Simulation summary

LDA predicts that GeBi2S2Te2 (Imm2) (external pressure of 6 GPa) has a theoretical energy gap of 0.00 eV.
PBE0 gives CH4N2Se (Pmc2_1) a theoretical energy gap of 4.76 eV.
HSE06 predicts that Zr2RuPt3Si4 (P-4m2) (external pressure of 15 GPa) has a theoretical energy gap of 0.00 eV.
GW (G₀W₀@r2SCAN) predicts that C2H2Cl4 (P2_1/c) (external pressure of 1 GPa) has a theoretical energy gap of 8.27 eV.
HISS predicts that CuInTe2 (Pmn21) (+3% biaxial strain in the (001) plane) has a theoretical energy gap of 0.77 eV. Measurements on unstrained CuInTe2 (I-42d) find a band gap of 0.95 eV.
HSE06 predicts that Al2B2P3As (P3m1) has a theoretical energy gap of 0.68 eV.
HSE06 gives Pb2OPo (P4/nmm) a theoretical energy gap of 0.91 eV.
HSE06 gives Sc6TeSe (Amm2) (+1% biaxial strain parallel to (001)) a theoretical energy gap of 0.00 eV.
PBEsol gives Mg4ZnCdO6 (C2) (-1% strain applied along the [010] axis) a theoretical energy gap of 1.95 eV.
HSE06 gives ZrCo2Si2 (I4/mmm) a theoretical energy gap of 0.00 eV.
PBEsol gives Ni2GeSi (P4/nmm) a theoretical energy gap of 0.00 eV.
HSE06 gives LaRu2FeO6 (R3) (+1.2% biaxial strain in the (0001) plane) a theoretical energy gap of 0.00 eV.
GW (G₀W₀@r2SCAN) gives BaAl2ZrO6 (P4/mmm) a theoretical energy gap of 3.03 eV.
HSE06+D3 predicts that C16H4Cl4N4 (P-1) (external pressure of 0.5 GPa) has a theoretical energy gap of 2.33 eV.
HSE06 gives LaRu12 (I4/mmm) (in the LaFe12 lattice) a theoretical energy gap of 0.00 eV.
HISS predicts that Mo4Ru5Ag (C2/m) has a theoretical energy gap of 0.00 eV.
HSE06 predicts that Mo10B4AsP (I422) (uniaxially strained by +2% along [100], zero transverse strain) has a theoretical energy gap of 0.00 eV.
PBEsol gives Ba2GdSbO6 (P4/mmm) (P4/mmm order with 67% unlike pairs) a theoretical energy gap of 1.10 eV. Experimentally, Ba2GdSbO6 (Fm-3m) has a band gap of 4.46 eV (UV-Vis reflectance).
r²SCAN predicts that MgCd3Te4 (Pc) has a theoretical energy gap of 1.56 eV.
SCAN+rVV10 gives 3R graphite (C) (uniaxially strained by +2.4% along [1-100], zero transverse strain) a theoretical energy gap of 0.00 eV. Experiment gives unstrained C (diamond, Fd-3m) a band gap of 5.47 eV.
HSE12s predicts that Pt4Cu3Al (I4/mmm) has a theoretical energy gap of 0.00 eV.
PBEsol predicts that HfMnCoPt (Pmmm) (-0.5% biaxial strain parallel to (001)) has a theoretical energy gap of 0.00 eV.
HSE06 predicts that IrCu2Al3 (P-3m1) has a theoretical energy gap of 0.00 eV.
revPBE0 predicts that C8H6N2O2S4 (P-1) has a theoretical energy gap of 2.55 eV.